Simulation summary

Task: estimate the DFT (PBEsol) result for alpha-Zr [P63/mmc] (-3.6% biaxial strain in the (0001) plane, other dimensions held).
Answer: electronic density of states near the Fermi level (within about 0.2 eV) 1.027 states/eV per atom, Fermi velocity averaged over the Fermi surface 3.711 10⁵ m/s, energy relative to the unstrained structure 39.26 meV/atom and avg. in-plane stress (+ = tension) -8.214 GPa

Task: estimate the r2SCAN meta-GGA result for 2H-CuGaO2 [P6_3/mmc, hexagonal].
Answer: computed direct gap Eg,dir 2.146 eV
When CuGaO2 (Pna21) is measured, the band gap is 1.47 eV (powder, diffuse reflectance absorption edge).

Q: What does PET-MAD-S 1.6 (machine-learned potential) give for trigonal Al3P2As [P3m1, trigonal] (biaxial ε∥ = +0.75%, (10-10) plane) (remark: without LO-TO splitting)?
A: The ω_max(Γ) is 433 cm⁻¹.

Task: estimate the r2SCAN+rVV10 result for monoclinic ordered CdS0.5Se0.25Te0.25 [Pm, monoclinic].
Answer: average volume per atom 23 Å^3/atom

Task: estimate the HSE06 hybrid DFT result for a two-dimensional crystal of iridium ruthenium chloride (IrRuCl6) (uniaxially strained by +1% along a shortest lattice vector).
Answer: largest local spin magnetic moment μ_spin 0.873 μB

Task: estimate the r2SCAN meta-GGA result for tetragonal zinc tin oxide (ZnSnO2) [P4mm, tetragonal].
Answer: conduction-band effective mass 0.52 m_e

Q: What does DFT (PBE) give for trigonal magnesium cobalt oxide (MgCo2O3) [P3m1, trigonal] (remark: not the ground state)?
A: The average volume per atom is 12 Å^3/atom.

Task: estimate the PET-MAD-S 1.6 (machine-learned potential) result for orthorhombic PbZr3C2Ge2 [Cmm2, orthorhombic].
Answer: lowest Γ-point phonon frequency excluding acoustic modes (imaginary reported as negative) 36.16 cm⁻¹

Task: estimate the DFT-LDA result for rhombohedral yttrium indium oxide (YInO3) [R3c, rhombohedral] (remark: doubtful: it includes the strain energy of another functional's geometry).
Answer: ΔHf -2.9 eV/atom

Task: estimate the DFT (PBE) result for trigonal lanthanum scandium nitride (LaSc2N3) [P-3m1, trigonal].
Answer: average volume per atom 14 Å^3/atom

Task: estimate the PBE+D3(BJ) result for trigonal tin platinum sulfide (SnPt2S6) [P-3m1, trigonal] (biaxial ε∥ = +1%, (0001) plane).
Answer: average volume per atom 19 Å^3/atom

Task: estimate the DFT (PBE) result for monoclinic CaNiSi2O6 [C2/c, monoclinic] (+1% [001] uniaxial strain).
Answer: magnetic moment per atom 0.2 μB/atom